| compound | symmetry | case | theory | remark | result | observed |
|---|---|---|---|---|---|---|
| AgGa | R-3m | - | PBEsol | - | resistivity times mean free path, ρλ (in the basal plane) 6.497 10⁻¹⁶ Ω m²; resistivity times mean free path, ρλ (along c) 10.56 10⁻¹⁶ Ω m² | - |
| ZrVRu2 | P4/mmm | - | r²SCAN | - | lattice constant a 4.432 Å; lattice constant c 3.144 Å; density 9.257 g/cm³; mean distance to the nearest neighbour 2.717 Å | - |
| tetragonal TiPtNi2 | #123 | - | HSE06 | - | lowest optical phonon at the zone centre (negative if imaginary) 139.5 cm⁻¹ | - |
| hexagonal CsMgBr3 | #194 | on the lattice of CsMgCl3 | HSE06 | - | calculated band gap 5.6 eV | - |
| Mg3BN3 | P63/mmc | +1.5% uniaxial strain along [1-100] | HSE06 | - | calculated band gap 2.4 eV | - |
| orthorhombic Mg3TaN3 | #63 | - | MACE-MPA-0 (machine-learned potential) | - | volume 13 Å³/atom | - |
| tetragonal MgBeGe2P4 | #82 | - | r²SCAN | - | lowest optical phonon at the zone centre (negative if imaginary) 124.3 cm⁻¹; mean electronic relative permittivity 9.219; long-wavelength refractive index (mean over directions) 3.036 | - |
| trigonal NaRhTe2 | #164 | - | r²SCAN | - | formation energy -0.7 eV/atom | - |
| Ba2TiPdO6 | Fm-3m | - | rSCAN | - | volume 13 Å³/atom | - |
| trigonal CsRbTeF6 | #143 | - | LDA | doubtful | electron effective mass 4.10 m_e | - |
| tetragonal SrAg2Ga2 | #139 | - | revTPSS | - | density of states within about 0.2 eV of the Fermi level 0.499 states/eV per atom | - |
| rhombohedral Li3SbS3Te | #160 | - | r²SCAN | - | static dielectric constant 5 | - |
| TaVPd2Si4 | P4/mmm | - | PBEsol | - | lowest optical phonon at the zone centre (negative if imaginary) 79.83 cm⁻¹ | - |
| tetragonal IrCuAl2 | #123 | - | PBEsol | - | formation energy -0.6 eV/atom | - |
| tetragonal GaAl4As4Bi | #119 | - | GFN1-xTB (tight binding) | without LO-TO splitting | highest zone-center phonon 333 cm-1 | - |
| AgInTe2 | I-42d | at 1 GPa | PET-MAD-S 1.6 (machine-learned potential) | - | lowest optical phonon at the zone centre (negative if imaginary) 20.65 cm⁻¹ | - |
| Z-phase TaCrN | P4/nmm | +1.5% biaxial strain in the (001) plane, other dimensions held | rMGGAC | - | density of states within about 0.2 eV of the Fermi level 0.371 states/eV per atom | - |
| tetragonal PbBr2 | #136 | - | optPBE-vdW | - | volume 40 Å³/atom | PbBr2 (Pnma): volume 30.32 Å³/atom (diffraction) |
| Cu3Au-type Ni3In | - | - | r²SCAN | - | magnetic moment 0.2 μB/atom | - |
| monoclinic Lu3Cu2AgO6 | #12 | - | HSE06 | - | density 7.859 g/cm³; mean distance to the nearest neighbour 1.977 Å; lattice constant a 5.969 Å; lattice constant b 10.31 Å; lattice constant c 6.198 Å; β of the conventional cell 108.5 ° | - |
| trigonal Ca3Zn5S5Se3 | #156 | - | r²SCAN | - | hole mass (harmonic mean over directions) 0.479 m_e | - |
| Y2GeO5 | Cmc21 | +2% biaxial strain in the (001) plane, other dimensions held | PBEsol | - | lowest optical phonon at the zone centre (negative if imaginary) 84.66 cm⁻¹; mean electronic relative permittivity 4.036; long-wavelength refractive index (mean over directions) 2.009 | unstrained Y2GeO5 (phase not stated): refractive index 1.848 |
| monoclinic Cd2HfO4 | #12 | - | LDA | - | formation energy -2.3 eV/atom | - |
| WCo2Ni | I4/mmm | - | vdW-DF2 | - | density of states within about 0.2 eV of the Fermi level 1.255 states/eV per atom; mean Fermi velocity 2.137 10⁵ m/s | - |
| PtAu5 | C2/m | at 4 GPa | r²SCAN | - | lattice constant a 9.499 Å; lattice constant b 2.919 Å; lattice constant c 7.985 Å; density 19.52 g/cm³; mean distance to the nearest neighbour 2.836 Å; shortest distance from Pt to its first shell of neighbours 2.826 Å | - |
| trigonal Pb2LaS3 | #164 | - | LDA | - | density of states within about 0.2 eV of the Fermi level 0.603 states/eV per atom | - |
| BaRhAg2 | R-3m | - | PBEsol | - | formation energy 0.0 eV/atom | - |
| tetragonal BaFe2Si2N | #139 | - | MACE-MPA-0 (machine-learned potential) | - | bulk modulus 92 GPa | - |
| trigonal LaTiTaO6 | #163 | +1% biaxial strain in the (0001) plane, other dimensions held | DD-PBE0 | - | calculated smallest direct gap 5.686 eV | - |
| Ag2CaSnS4 | I-42m | - | PET-MAD-S 1.6 (machine-learned potential) | - | formation energy -0.8 eV/atom | - |
| triclinic Zn2SnSiBiAs3 | #1 | - | r²SCAN | - | volume 25 Å³/atom | - |
| CaN2 | I4/mmm | - | HSE12 | - | calculated band gap 0.0 eV | - |